DFT results

Crystal & Symmetry & Case & Theory & Remark & Bulk modulus B [GPa] & experiment \\
\hline
Zn4SSe2Te & Pmm2, orthorhombic & - & DFT (PBEsol) & - & 63 & - \\
Na3BrI2 & Imm2, orthorhombic & - & PET-OMAD-S (machine-learned potential) & - & 12 & - \\
CdHfO3 & R-3, rhombohedral & on the lattice of CaHfO3 & MACE-MPA-0 (machine-learned potential) & - & 125 & - \\
HfV4Mo & Cmmm, orthorhombic & - & PET-OMat-S (machine-learned potential) & - & 160 & - \\
CdLa2MnO6 & R-3 & - & DFT (PBEsol) & - & 145 & - \\
Pt5CuSi & P4/mmm, tetragonal & - & SG4 & - & 246 & - \\
Cr2MoCo5 & Cmmm, orthorhombic & - & SevenNet-0 (machine-learned potential) & - & 193 & - \\
Sc2Bi2Sb2S9 & Cm, monoclinic & - & PET-OMAD-S+D3(BJ) (machine-learned potential) & - & 45 & - \\
KLaSSe & R3m, rhombohedral & - & DFT (PBEsol) & - & 38 & - \\
Cu2HgSiSeS2Te & Cm, monoclinic & - & DFT (PBEsol) & - & 69 & - \\
CdWN2 & P6_3/mmc, hexagonal & - & DFT (r2SCAN) & - & 220 & - \\
Sc10Sb3P5Te2 & Amm2 & - & MACE-MPA-0 (machine-learned potential) & - & 74 & - \\
NiAgCu6 & Pmm2, orthorhombic & - & EAM (force field) & - & 120 & - \\
Mn3SnGe2 & P6/mmm, hexagonal & - & SevenNet-0 (machine-learned potential) & - & 110 & - \\
Co5Ru4 & I4/mmm & - & PET-OMat-S (machine-learned potential) & - & 179 & - \\
CdHfNbC & P2/m & - & DFT (PBEsol) & - & 141 & - \\
Hf2WV2Se10 & P-3m1, trigonal & - & DFT-LDA & doubtful & 45 & - \\
BaSBr & Immm & - & PET-OMAD-S (machine-learned potential) & - & 24 & - \\
CsInCdCl6 & P312 & on the lattice of CsGaCdCl6 & PET-OMAD-S (machine-learned potential) & - & 22 & - \\
K2AgAuSe2 & C2/m, monoclinic & on the lattice of K2AgAuS2 & DFT (PBEsol) & - & 28 & - \\
anti-CdI2-type Ta2C & - & - & DFT (PBEsol) & - & 272 & - \\
Ba2RuHgN & P4/mmm, tetragonal & - & DFT (r2SCAN) & - & 61 & - \\
SrLi2SiTe4 & I222, orthorhombic & - & PET-MAD-S 1.6 (machine-learned potential) & - & 29 & - \\
RbFeGaF6 & P312, trigonal & - & MACE-MPA-0 (machine-learned potential) & - & 31 & - \\
Te2I & C2/m, monoclinic & - & PET-OMat-S+D3(BJ) (machine-learned potential) & - & 18 & - \\
Ca2C & Fm-3m, cubic & - & DFT (PBEsol) & - & 57 & - \\
MoCo4Pt & F-43m, cubic & - & DFT (PBEsol) & - & 261 & - \\
Na2Ta2Se3S & P3m1 & - & DFT (r2SCAN) & - & 76 & - \\
Y6ScGaN8 & P2/m, monoclinic & - & SevenNet-l3i5 (machine-learned potential) & - & 165 & - \\
Ba2Pd2SeS3 & Ima2, orthorhombic & - & MACE-MPA-0+D3(BJ) (machine-learned potential) & - & 46 & - \\
TeBiCl & P3m1, trigonal & - & MACE-MPA-0+D3(BJ) (machine-learned potential) & - & 23 & TeBiCl (hexagonal layered low-pressure phase, P63mc): bulk modulus = 29 GPa (high-pressure powder XRD) \\
Co2PtNi & Amm2 & - & EAM (force field) & - & 209 & - \\